DFT results

formula; symmetry; case; theory; volume [Å³ per atom]; experiment
LaSbTe; Pnma; -; DFT-r2SCAN; 31.9; -
VCr3S4; No. 2; -; DFT-r2SCAN; 16.2; -
WO2Cl2; No. 42; -; r²SCAN+rVV10; 20.6; -
Ni2TaNaSb2; No. 160; -; DFT-PBEsol; 18.3; -
TiPO3F3; P-1; -; r²SCAN+rVV10; 12.9; -
BeNaPO4; No. 82; -; DFT-r2SCAN; 11.1; BeNaPO4 (P21/c): volume 10.65 Å³/atom (diffraction)
ZrMnRbF7; No. 63; -; DFT-PBE; 15.8; ZrMnRbF7 (P21/m): volume 15.07 Å³/atom (293 K, diffraction)
Al3Pd2FeY3; No. 189; -; DFT-r2SCAN; 19.6; -
NaCo2RuO6; R-3; -; r²SCAN+rVV10; 11.7; -
CuBe2AlSe4; Pmn21; -; DFT-HSE06; 19.4; -
CsTl2Au3Te3; R-3c; no spin; r²SCAN+rVV10; 33.0; -
NbNiBa2O6; No. 166; -; PBE+U; 14.3; -
Sc2UHfN4; I4/mmm; -; DFT-r2SCAN; 12.3; -
BeMn2B2; No. 71; -; DFT-r2SCAN; 8.0; -
FeMnKS3; No. 20; -; DFT-r2SCAN; 26.4; -
TiAl3-type Pd3V; -; -; DFT-PBE; 14.7; volume 14.34 Å³/atom (diffraction)
KNbTeO6; Imma; -; r²SCAN+rVV10; 14.9; -
ScSi3; No. 221; -; DFT-PBE; 15.6; -
BaTiF6; R-3m; -; DFT-r2SCAN; 14.3; -
Cd3KCs2P3; No. 129; -; DFT-r2SCAN; 28.6; -
NiCsBr3; No. 194; -; r²SCAN+U+rVV10; 29.9; volume 29.66 Å³/atom (100 K, diffraction)
In6Pt5; No. 123; -; DFT-PBE; 19.5; -
LuRhPdSn; F-43m; -; DFT-r2SCAN; 17.9; -
WMo2Br12; P-31m; -; r²SCAN+rVV10; 28.4; -
HgLi2K4S4; No. 12; -; r²SCAN+rVV10; 26.2; -
Au2Cs2SeS; No. 38; -; DFT-r2SCAN; 35.4; -
NbHfN2; No. 166; -; DFT-r2SCAN; 11.2; -
TaUCsS6; No. 67; -; DFT-r2SCAN; 38.5; -
ReCo2Be20; Fd-3m; -; DFT-r2SCAN; 8.6; -
Pt2CaO4; No. 131; -; r²SCAN+rVV10; 12.9; -
BiPb4V3Cs; No. 191; -; DFT-r2SCAN; 29.8; -
Cu2O3; No. 167; -; DFT-PBE; 9.8; -